wittichenite Cu₃BiS₃ was studied in vdW-DF2 (remark: it relaxed far from the starting structure), where its average volume per atom equals 23.0 Å³/atom. Measurements on Cu3BiS3 (P212121) find a volume of 19.26 Å³/atom (diffraction).

Within vdW-DF2, antifluorite SnMg₂ is found to have an average volume per atom of 27.8 Å³/atom. Measurements on it find a volume of 25.80 Å³/atom (diffraction).